Simulation summary

Q: What does PET-OMat-S (machine-learned potential) give for GeWO5 (Amm2)?
A: The cell volume per atom is 13.0 Å³ per atom.

Q: What does PBEsol+D3(BJ) give for HgZnSeTe (R3m) (+2.4% biaxial strain in the (0001) plane)?
A: The cell volume per atom is 28.2 Å³ per atom.

Task: estimate the PBE+D3(BJ) result for ZrSn4S10 (P-3m1) (-0.8% isotropic strain within the (0001) plane).
Answer: cell volume per atom 22.1 Å³ per atom

Task: estimate the DFT-LDA result for B5P3As2 (R3m) (uniaxial [0001] strain of +3%).
Answer: cell volume per atom 12.4 Å³ per atom

Task: estimate the PW91 result for SbAlPAs (Pmm2).
Answer: cell volume per atom 22.7 Å³ per atom

Q: What does DFT (PBE) give for D022 TaAl3 (I4/mmm)?
A: The cell volume per atom is 15.9 Å³ per atom.
Experiment gives it a volume of 15.75 Å³/atom (293 K, diffraction).

Task: estimate the PBE+D3(BJ) result for ReSTe (R3m) (at 3 GPa).
Answer: cell volume per atom 18.8 Å³ per atom
In the lab, ReSTe (F-43m) at ambient pressure shows a volume of 21.19 Å³/atom (diffraction).

Task: estimate the PET-MAD-S 1.6 (machine-learned potential) result for ordered Ta0.125Nb0.875N (Fmm2).
Answer: cell volume per atom 10.9 Å³ per atom